Computed values

rSCAN run on Cs2NaYbCl6 (No. 225), +1.2% (001) biaxial strain finished: me* = 1.34 m_e
DFT (r2SCAN) run on TaPb2 (P6222) finished: calculated bandgap energy = 0.00 eV
LAK run on rhombohedral LaAlO3 (No. 167), +1% (10-10) biaxial strain finished: calculated lowest direct band-gap energy E_dir = 4.581 eV; vs measured: unstrained LaAlO3 (R-3c): band gap 5.6 eV (single crystal, optical measurement)
hybrid DFT (HSE06) run on Ti3NbCoAl5 (No. 99) finished: calculated bandgap energy = 0.00 eV
DFT (r2SCAN) run on rock-salt YN (No. 225) finished: formation enthalpy = -1.98 eV atom⁻¹; vs measured: formation enthalpy -71.5 kcal/mol (fcc, 298 K)
HSEsol run on NbMoCr3C2 (No. 8), under uniaxial strain of +1% in the [001] direction (remark: doubtful: the average over energy may be far from the value at the Fermi level itself, and can even change the other way) finished: mean density of states in a window of roughly ±0.2 eV centred on EF = 0.418 states/eV per atom
PET-OMat-S (machine-learned potential) run on Zr2FeAu (No. 26) finished: formation enthalpy = -0.33 eV atom⁻¹
DFT (r2SCAN) run on BaSr2Ti3O9 (No. 164), under uniaxial strain of +0.8% in the [11-20] direction (remark: doubtful) finished: reciprocal of the direction-averaged inverse hole effective mass = 1.170 m_e
DFT (PBEsol) run on SrZrO3 (No. 148) finished: single-crystal elastic constant C33 = 155.3 GPa, single-crystal elastic constant C44 = 47.13 GPa, Poisson's ratio νH in the Hill approximation = 0.319, polycrystalline longitudinal sound velocity = 6.113 km s⁻¹, S-wave velocity of the polycrystalline material = 3.152 km s⁻¹, θD from the mean sound velocity = 428.8 K; vs measured: SrZrO3 (Pnma): Poisson's ratio 0.25
LAK run on CoNiGeSi (No. 6), -1% (001) biaxial strain finished: mean density of states in a window of roughly ±0.2 eV centred on EF = 0.303 states/eV per atom
BEEF-vdW run on Cs3BiO4 (Imm2) (remark: doubtful) finished: reciprocal of the direction-averaged inverse hole effective mass = 5.596 m_e
r²SCAN+rVV10 run on MnS6F2 (No. 12), nonmagnetic calculation finished: lattice parameter a = 8.170 Å, unit-cell edge length b = 10.79 Å, lattice constant c = 3.440 Å, ρ = 3.137 g/cc, average nearest-neighbor distance = 2.055 Å
DFT (r2SCAN) run on Ti5Pt3 (No. 115) finished: formation enthalpy = -0.88 eV atom⁻¹
MACE-MPA-0 (machine-learned potential) run on RuSi2 (Immm) (remark: doubtful: it relaxed to a cell whose proportions differ from the given one's by over 8%) finished: formation enthalpy = -0.37 eV atom⁻¹; vs measured: RuSi2 (phase not stated): formation enthalpy -16 kcal/mol (298 K)
DFT (PBEsol) run on CoAu2Pd (No. 123) finished: frequency of the lowest Γ-point optical mode (negative values denote imaginary frequencies) = 79.40 cm⁻¹
PET-OMat-S (machine-learned potential) run on FeCo3B2 (No. 42) finished: volume per atom = 8.8 Å3/atom
rev-vdW-DF2 run on ZrHfSnS6 (No. 156) finished: volume per atom = 22.5 Å3/atom
HSE06+D3(BJ) run on Zn2Al2S2Se3 (P-3m1) finished: calculated lowest direct band-gap energy E_dir = 1.707 eV
DFT (LDA) run on TiAsTe4 (No. 10) finished: mean density of states in a window of roughly ±0.2 eV centred on EF = 0.512 states/eV per atom
DFT (PBEsol) run on MgHg2Zn3Te6 (No. 25) finished: reciprocal of the direction-averaged inverse hole effective mass = 0.142 m_e, Voigt–Reuss–Hill shear modulus = 17.25 GPa, aggregate Young's modulus Y (VRH) = 45.85 GPa, Poisson's ratio νH in the Hill approximation = 0.329, polycrystalline longitudinal sound velocity = 3.301 km s⁻¹
PET-OMat-S (machine-learned potential) run on V4Co5P5 (No. 82) finished: single-crystal elastic constant C44 = 93.40 GPa, Poisson's ratio νH in the Hill approximation = 0.302, polycrystalline longitudinal sound velocity = 7.037 km s⁻¹, S-wave velocity of the polycrystalline material = 3.750 km s⁻¹, θD from the mean sound velocity = 526.0 K
MACE-MPA-0+D3(BJ) (machine-learned potential) run on NaS2TaO7 (No. 63) finished: Voigt–Reuss–Hill shear modulus = 26.57 GPa, aggregate Young's modulus Y (VRH) = 64.10 GPa, Poisson's ratio νH in the Hill approximation = 0.206
rMS-RPBEl run on TaAg8 (No. 139), at a pressure of 6 GPa finished: mean density of states in a window of roughly ±0.2 eV centred on EF = 0.384 states/eV per atom
PET-MAD-S 1.6 (machine-learned potential) run on Ba2Ca2Hg4BiSb3 (No. 8) finished: frequency of the lowest Γ-point optical mode (negative values denote imaginary frequencies) = 17.73 cm⁻¹